Computed values

Calculations on orthorhombic TeSeO₃ (Pnma) with r2SCAN yield an enthalpy of formation of -0.60 eV per atom.
With PBE, we obtain for rhombohedral Li₅Co₂H₁₃ (R3̄) an enthalpy of formation of -0.20 eV per atom.
With r2SCAN+D3, we obtain for orthorhombic ZrCl₂ (Pnma) an enthalpy of formation of -1.98 eV per atom. When ZrCl2 (phase not stated) is measured, the formation enthalpy is -120 kcal/mol, or -1.73 eV/atom (single crystal, 298.15 K).
Calculations on Ni2FeSbO6 (R3) with r2SCAN+U yield an enthalpy of formation of -1.51 eV per atom.
Calculations on tetragonal zircon BiVO4 (I41/amd) with r2SCAN yield an enthalpy of formation of -2.12 eV per atom.
Calculations on tetragonal KCuSe (P4/nmm) with r2SCAN yield an enthalpy of formation of -0.73 eV per atom.
With r2SCAN, we obtain for tetragonal LiScSe₂ (I4̄2d) an enthalpy of formation of -1.64 eV per atom.
With r2SCAN, we obtain for Li3Al2 (R-3m) an enthalpy of formation of -0.19 eV per atom.
With r2SCAN+rVV10, we obtain for tetragonal EuYBi (I4/mmm) an enthalpy of formation of -0.88 eV per atom.
With r2SCANh, we obtain for NiAs-type CrSb an enthalpy of formation of -0.20 eV per atom. Measurements on it find a formation enthalpy of -6 kJ/mol (give or take 0.028, at 298 K, by direct synthesis calorimetry).
With PBE, we obtain for monoclinic Y₂WO₆ (C2/c) an enthalpy of formation of -3.03 eV per atom. In experiments on Y2WO6 (P2/c), the formation enthalpy is -2929 kJ/mol.
Calculations on rhombohedral Ho₂LuScS₆ (R3) with r2SCAN+rVV10 yield an enthalpy of formation of -2.32 eV per atom.
Calculations on tetragonal Sc₂InCl₂F₅ (I4/mmm) with r2SCAN+rVV10 yield an enthalpy of formation of -3.22 eV per atom.
Calculations on cubic IrSn₂ (Fm3̄m) with r2SCAN yield an enthalpy of formation of -0.30 eV per atom.
Calculations on monoclinic KBF₄ (Cc) with PBE yield an enthalpy of formation of -3.02 eV per atom. As measured, KBF4 (Pnma) has a formation enthalpy of -1882 kJ/mol (298.15 K, National Bureau of Standards critical evaluation of thermochemical measurements).
Calculations on rhombohedral Tl₂CaO₂ (R3̄m) with r2SCAN yield an enthalpy of formation of -1.71 eV per atom.
Calculations on Heusler Ru2TiGa (Fm-3m) with r2SCAN yield an enthalpy of formation of -0.68 eV per atom.
Calculations on orthorhombic MoO₂F₂ (Fmm2) with r2SCAN+D4 yield an enthalpy of formation of -2.44 eV per atom. Experimentally, MoO2F2 (phase not stated) has a formation enthalpy of -1200 kJ/mol, or -2.487 eV/atom (298 K).
Calculations on monoclinic K₂Ba₄S₅ (P2/m) with r2SCAN+rVV10 yield an enthalpy of formation of -2.04 eV per atom.
Calculations on tetragonal CeIrAl₄Si₂ (P4/mmm) with PBE yield an enthalpy of formation of -0.63 eV per atom.
With PBE, we obtain for monoclinic Gd₃MnI₃ (P2₁/m) an enthalpy of formation of -0.86 eV per atom.
With r2SCAN, we obtain for hexagonal LaNi₄Al (P6̄m2) an enthalpy of formation of -0.37 eV per atom. Experiment gives LaNi4Al (P6/mmm) a formation enthalpy of -58.6 kcal/mol (aluminum solution calorimetry).
Calculations on trigonal LaCrTeO₆ (P3̄1c) with r2SCAN+rVV10 yield an enthalpy of formation of -2.40 eV per atom.
Calculations on tetragonal Ti₂NbN₂ (I4/mmm) with r2SCAN yield an enthalpy of formation of -1.52 eV per atom.
With PBE, we obtain for Hf4B2O11 (P1) an enthalpy of formation of -3.11 eV per atom.
With r2SCAN, we obtain for monoclinic TlCu₃Se₂ (C2/m) an enthalpy of formation of -0.24 eV per atom.
Calculations on tetragonal AuTaS₄ (I4/mcm) with rev-vdW-DF2 yield an enthalpy of formation of -0.40 eV per atom.
With r2SCAN+rVV10, we obtain for trigonal Hf₂(CN₂)N₂ (P3̄m1) an enthalpy of formation of -1.34 eV per atom.
With HSE06, we obtain for trigonal RbLa₂TaO₆ (P3̄1m) an enthalpy of formation of -3.03 eV per atom.
Calculations on La2CrReN6 (Fm-3m) (no spin) with r2SCAN yield an enthalpy of formation of -0.84 eV per atom.
With r2SCAN, we obtain for LaYAl2O6 (R32) an enthalpy of formation of -3.60 eV per atom.
Calculations on monoclinic MnV₂O₆ (C2/m) with r2SCAN+U yield an enthalpy of formation of -2.28 eV per atom.